DFT results

Cs₂Sb₂Al₂O₇ (P3̄m1), (101̄1) face, 8.7 Å film
functional: DFT (PBEsol)
electron affinity χ: 2.83 eV

Ca₄Ir₂Rh₂AlGa (C2)
functional: PET-MAD-S 1.6 (machine-learned potential)
Hill-averaged shear modulus GH: 40.50 GPa
modulus of elasticity (Hill average): 105.0 GPa
frequency of the highest optical mode at Γ in the computed cell: 357.6 1/cm
alloy formation enthalpy from the Imm2 parent compounds Ca₂IrRhGa and Ca₂IrRhAl: -0.809 meV atom⁻¹
Poisson's ratio νH in the Hill approximation: 0.297
longitudinal sound velocity vl (polycrystalline): 4.510 km/s

Ga2Al4N5As (Cm), S substituting for N (site 2 of 5), 1 in 10
functional: HSEsol
N(E) within ~0.4 eV of EF: 0.107 states/eV per atom

Ga₅Al₇ (C2/m), (100) face, 19.7 Å film
functional: HSE06 hybrid DFT
computed energy gap: 0.00 eV

In₃Te (P4/mmm), (110) face, 13.9 Å film
functional: HSE06 hybrid DFT
remark: doubtful: it includes the strain energy of another functional's geometry
E_surf: 0.28 J/m2

Mg₂AgGaSe₄ (I4̄2m)
functional: PET-OMat-S (machine-learned potential)
volume: 26.3 Å³/atom

PtGaS (P21), (001) surface, 8.4 Å film
functional: r2SCAN meta-GGA
remark: doubtful
WF: 5.02 eV

WC-type VN
functional: DFT (PBEsol)
c33: 954.4 GPa
c44: 298.2 GPa
Poisson's ratio νH in the Hill approximation: 0.192
longitudinal sound velocity vl (polycrystalline): 10.68 km/s
isotropic aggregate VS: 6.596 km/s
θD from the mean sound velocity: 1068 K
experiment: VN (B1, Fm-3m): Debye temperature 420 K (calorimetric, computed per mole of metal atoms only, low-temperature specific heat); VN (Fm-3m): Poisson's ratio 0.256 (film, VRH average of measured elastic constants)

Hf₃TaRh₂ (P4/mmm), (110) face, 9.2 Å film
functional: r2SCAN+SOC
N(E) within ~0.2 eV of EF: 0.660 states/eV per atom

NbNi2Cu (Pmmn)
functional: DFT (PBEsol)
N(E) within ~0.4 eV of EF: 0.638 states/eV per atom

Ag₈In (I4/mmm), (001) face, 4.1 Å film
functional: HSE06 hybrid DFT
computed energy gap: 0.00 eV

MoCo₃Al₂ (P4/mmm), (110) face, 9.7 Å film
functional: r2SCAN meta-GGA
N(E) within ~0.2 eV of EF: 0.697 states/eV per atom